First-principles data

formula & symmetry & case & theory & remark & result & lab value \\
\hline
Li2WO4 & Fd-3m & -1.2% biaxial strain in the (001) plane & optB88-vdW & - & atomic volume 10.9 Å³ per atom & unstrained Li2WO4 (C2/c): volume 10.36 Å³/atom (diffraction) \\
potassium sodium niobate (KNaNb$_2$O$_6$) & R3m & shear strain of +2.4% between the [0001] and [1$\bar{1}$00] directions & r2SCAN meta-GGA & - & electron effective mass m* 0.70 m0 & - \\
rutile (titanium dioxide) & - & - & GW (G0W0 from PBE) & - & calculated minimum direct band gap 3.041 eV & smallest direct gap 3.2 eV (rutile) \\
ScAuC$_2$ (scandium gold carbide) & P4/nmm & - & PET-OMat-S (machine-learned potential) & - & atomic volume 13.4 Å³ per atom & - \\
Fe-Co-Ni compound FeCo$_2$Ni & Pmm2 & - & DFT (PBEsol) & doubtful: it includes the strain energy of another functional's geometry & formation energy from the elements 0.01 eV atom⁻¹ & - \\
Ta2TiSi6 & C222 & - & DFT (PBE) & - & atomic volume 14.5 Å³ per atom & - \\
Fe$_3$IrNi$_2$B$_6$ (iron iridium nickel boride) & Amm2 & - & MACE-MPA-0 (machine-learned potential) & - & atomic volume 8.3 Å³ per atom & - \\
tetragonal BiOI & P4/nmm & - & PBE+D3 & - & atomic volume 25.0 Å³ per atom & volume 24.16 Å³/atom (diffraction) \\